First-principles data

According to WC, B2 CoFe (Pm-3m) has a net spin moment of 2.26 μB/atom. As measured, it has a saturation moment per atom of 2.4 μB (nearly complete atomic order).
At the HSE03 level, RuLi3 (#194) (keeping the Mg3Ru lattice) shows a net spin moment of 0.39 μB/atom.
According to AM05, Ni3PtO6 (#146) ((0001) in-plane biaxial strain of +2%) has a net spin moment of 0.00 μB/atom.
According to DFT-LDA, oxygen (O) (#136) (1.5 GPa) has a net spin moment of 0.99 μB/atom.
According to r²SCAN, Ni3Fe6Si2Ge (#44) has a net spin moment of 1.36 μB/atom.
According to HISS, VPd2Pt (P4/mmm) (-0.8% biaxial strain in the (100) plane) has a net spin moment of 0.42 μB/atom.
According to DFT-LDA, Mn2Ge (#194) ((0001) in-plane biaxial strain of +1%) has a net spin moment of 1.75 μB/atom.
At the WC level, ZnCuCd2O4 (#111) (remark: doubtful: the run may have ended in a false, metastable or unconverged electronic or spin state) shows a net spin moment of 0.00 μB/atom.
At the GGA-PBEsol level, manganese telluride (MnTe) (#36) ((100) in-plane biaxial strain of +1.2%) shows a net spin moment of 0.00 μB/atom.
According to DFT-LDA, FeBi3O (#221) (keeping the Bi3GaO lattice) has a net spin moment of 0.51 μB/atom.
According to DFT-LDA, Ir2CoNi (C2/m) (+1.5% uniaxial strain along [100]) has a net spin moment of 0.53 μB/atom.
According to SOGGA, gadolinium niobate (GdNbO4) (#141) has a net spin moment of 1.17 μB/atom.
According to GGA-PBEsol, RbVI6 (C2/m) has a net spin moment of 0.11 μB/atom.
At the AM05 level, Sn2CuAu2Co (#71) (remark: not the ground state) shows a net spin moment of 0.14 μB/atom.
According to r²SCAN, Ba2CoI6 (#12) has a net spin moment of 0.33 μB/atom.
According to DFT-LDA, iron palladium (FePd) (#141) ((001) in-plane biaxial strain of +1%) has a net spin moment of 1.56 μB/atom. In the lab, unstrained FePd (alloy, Fm-3m) shows a saturation moment per atom of 1.685 μB (magnetic induction).
According to DFT-LDA, CoFeVGe (#216) has a net spin moment of 0.47 μB/atom. In experiments on CoFeVGe (alloy, Im-3m), the saturation moment per atom is 0.4481 μB (100 K, magnetization isotherm to 3 T).
According to WC, L12 Ni3Pt ((001) in-plane biaxial strain of +1.5%) has a net spin moment of 0.60 μB/atom. In experiments on unstrained Ni3Pt (Cu3Au type (L1_2), ordered, Pm-3m), the saturation moment per atom is 0.38 μB (annealed, ordered; extrapolated to 0 K).
According to DFT-LDA, GaMn2AgTe4 (#121) (keeping the AgMn2InTe4 lattice) has a net spin moment of 0.00 μB/atom.
According to PBEsol+SOC, FeIn2Si (P63/mmc) has a net spin moment of 0.23 μB/atom.
According to WC, Mn3Si (Pm-3n) (on the lattice of Mo3Si) has a net spin moment of 1.34 μB/atom.
According to MS1, TaFePtPd (I-4m2) (+2% biaxial strain in the (001) plane, other dimensions held) has a net spin moment of 0.51 μB/atom.
According to r²SCAN+D3(BJ), VZrBr6 (#162) (4.5 GPa) has a net spin moment of 0.00 μB/atom.
At the HSE level, CuCo4Y5 (#123) shows a net spin moment of 0.25 μB/atom.
According to HSE, AgCoSc2 (#123) (remark: doubtful) has a net spin moment of 0.27 μB/atom.
At the PBEsol+U+SOC level, GdHBr2 (#194) shows a net spin moment of 1.74 μB/atom.
According to TPSS, Heusler Co2MnGa (Fm-3m) (+1% biaxial strain in the (111) plane) has a net spin moment of 1.03 μB/atom. Experimentally, unstrained Co2MnGa (L21 full Heusler (Cu2MnAl type), Fm-3m) has a saturation moment per atom of 1.012 μB (magnetometry).
At the OFR2 level, TiCoIrAl (Pmmm) (on the lattice of TiCoNiAl) shows a net spin moment of 0.24 μB/atom.
At the r²SCAN+rVV10 level, NiRh2TiB (#123) shows a net spin moment of 0.18 μB/atom.
At the PBEsol+SOC level, RuCaO4F (#12) shows a net spin moment of 0.14 μB/atom.
According to AM05, PdNiSn (P42/mmc) (on the lattice of CuNiSn) has a net spin moment of 0.00 μB/atom.
At the optB88-vdW+SOC level, InMn (#221) (remark: not the ground state) shows a net spin moment of 1.67 μB/atom.